## TiNb5C4 (C2/m), (11-1) surface
r2SCAN results
surface formation energy: 2.6 J/m^2

## V2S3 (C2/c)
r2SCAN results
average volume per atom: 17 Å³/atom

## Zn2Co3IrS8 (P-43m)
HSE06 results
B (HSE06): 117 GPa
modulus of rigidity from HSE06: 62 GPa
E (HSE06): 158 GPa

## Tl2HgSnTe4 (I-42m)
an optimally tuned hybrid (PBE-based) results
tuned fraction of short-range exact exchange: 23.8 %
mean-square spread of the Wannier orbital chosen for optimal tuning: 4.14 Å²

## SnRu2Se4 (Pc)
r2SCAN+rVV10 results
magnetic moment: 0.0 μB per atom

## IrSF (P61)
PET-MAD, harmonic, on a structure that the potential relaxed and DFT didn't results
frequency of the softest zone-centre optic mode with a machine-learning interatomic potential (negative when imaginary): 63 1/cm
MLIP highest zone-center phonon frequency without the non-analytical correction: 489 1/cm
lowest cell-doubling zone-boundary phonon frequency (MLIP, imaginary modes shown as negative): 26 1/cm
imaginary soft-mode frequency from an ML potential (most negative value, 0 if none): 0 1/cm
maximum phonon frequency (machine-learning potential): 495 1/cm
first moment of the normalised phonon DOS from a machine-learned potential: 285 1/cm

## Ba2MoN3 (Cmce)
r2SCAN results
average volume per atom: 20 Å³/atom

## Cu2Sb-type MnAlGe (P4/nmm), (110) surface
PBEsol results
surface formation energy: 1.6 J/m^2

## CmPS3 (P21/c)
r2SCAN+rVV10 results
max. atomic moment: 6.75 μ_B
volume magnetization μ0M: 0.80 T
lowest energy among non-FM spin configurations, referenced to FM: 0.8 meV per magnetic atom

## ZnNiRhO4 (Imma)
r2SCAN+U results
calculated density: 6.50 g/cm3
energy above the lowest-energy combination of other phases: 6 meV per atom
DOS at EF: 0.37 per eV per atom

## Li6MnO4 (P-42m)
r2SCAN+U results
max. atomic moment: 4.00 μ_B
volume magnetization μ0M: 0.00 T
lowest energy among non-FM spin configurations, referenced to FM: -4.6 meV per magnetic atom

## LiGa3GeBiSb (R3m)
r2SCAN+D4 results
formation energy: -0.2 eV atom⁻¹

## Sr(CF4)6(PF6)2 (R-3)
r2SCAN+rVV10 results
formation energy: -2.4 eV atom⁻¹

## Ti2Ge2O5 (Pnma)
r2SCAN+U results
magnetic moment: 0.0 μB per atom

## Y8Si (C2/m)
r2SCAN results
formation energy: -0.2 eV atom⁻¹

## ScMoN2 (R-3m)
r2SCAN results
magnetic moment: 0.0 μB per atom

## Zr2Ge3 (Immm)
r2SCAN results
calculated density: 7.16 g/cm3
energy above the lowest-energy combination of other phases: 49 meV per atom
atomisation energy per atom: 5.28 eV atom⁻¹
DOS at EF: 0.21 per eV per atom

## La3WN5 (P4/ncc), no spin
r2SCAN results
formation energy: -1.5 eV atom⁻¹

## Co7H (R-3m), (0001) surface
r2SCAN results
WF: 5.0 eV

## PrB2O4Cl (P21)
HSE06 results
remark: 4f levels left out
calculated direct band gap: 6.29 eV

## Be7C2N2 (I4/mmm)
r2SCAN results
average volume per atom: 8 Å³/atom

## ZnTe
HSE06+D3 results
average volume per atom: 28 Å³/atom
experiment: volume 28.08 Å³/atom (diffraction)

## VPS3 (Pnnm)
r2SCAN+rVV10 results
max. atomic moment: 2.18 μ_B
volume magnetization μ0M: 0.00 T
lowest energy among non-FM spin configurations, referenced to FM: -124 meV per magnetic atom

## FePd (I41/amd)
r2SCAN results
average volume per atom: 14 Å³/atom

## Cu6Sn (R-3)
r2SCAN results
calculated E_gap: 0.0 eV

## Sc4Ni2Tl5 (P2/m)
r2SCAN results
formation energy: -0.3 eV atom⁻¹

## Al2ZrS5 (I-4)
r2SCAN+rVV10 results
formation energy: -1.4 eV atom⁻¹

## ZnAlN (P3m1)
r2SCAN results
formation energy: -1.0 eV atom⁻¹

## Fe3CrO6 (Cm)
r2SCAN+U results
energy above the lowest-energy combination of other phases: 48 meV per atom

## Sc3AlN4 (Cmc21)
r2SCAN results
calculated direct band gap: 0.47 eV

## HgCdO2 (Pnnm), (010) surface
r2SCAN+rVV10 results
surface formation energy: 0.7 J/m^2

## In2TaO5 (P-1)
r2SCAN results
calculated density: 7.35 g/cm3
energy above the lowest-energy combination of other phases: 61 meV per atom
atomisation energy per atom: 5.67 eV atom⁻¹